Calculated properties

Within PET-MAD-S 1.6 (machine-learned potential), Al2Ge2Sr (P-3m1) is found to have a formation energy from the elements of -0.5 eV atom⁻¹.

AlCu3Ga2O6 (C2/m) was studied in PBEsol, where its formation energy from the elements equals -1.7 eV atom⁻¹.

Within PBEsol+D3(BJ), zinc silicon nitride (ZnSiN2) (R3m) (remark: doubtful: it includes the strain energy of another functional's geometry) is found to have a formation energy from the elements of -0.6 eV atom⁻¹.

Within PBEsol, AsP3Y4 (Pm-3m) is found to have a formation energy from the elements of -1.6 eV atom⁻¹.

Within r2SCAN, AgAl5Ta2 (P4/mmm) is found to have a formation energy from the elements of -0.1 eV atom⁻¹.

Within PBE, SiSn (Imm2) is found to have a formation energy from the elements of 0.2 eV atom⁻¹.

SiTiN2 (P4/nmm) was studied in PET-MAD-S 1.6 (machine-learned potential), where its formation energy from the elements equals -1.1 eV atom⁻¹.

Within PBE, Nb2TaTi (P4mm) is found to have a formation energy from the elements of 0.0 eV atom⁻¹.

Within LDA, AlPt2Ti (P4mm) is found to have a formation energy from the elements of -0.9 eV atom⁻¹.

L12 Ga3Sc (Pm-3m) was studied in PBE, where its formation energy from the elements equals -0.5 eV atom⁻¹.

Within PBEsol, InAl2N3 (I-4m2) is found to have a formation energy from the elements of -1.0 eV atom⁻¹.

Within r2SCAN, 211 MAX phase vanadium aluminium carbide is found to have a formation energy from the elements of -0.6 eV atom⁻¹. Experimentally, it has a formation enthalpy of -188 kJ/mol (give or take 0.037, at 298 K, from a reaction's equilibrium temperature).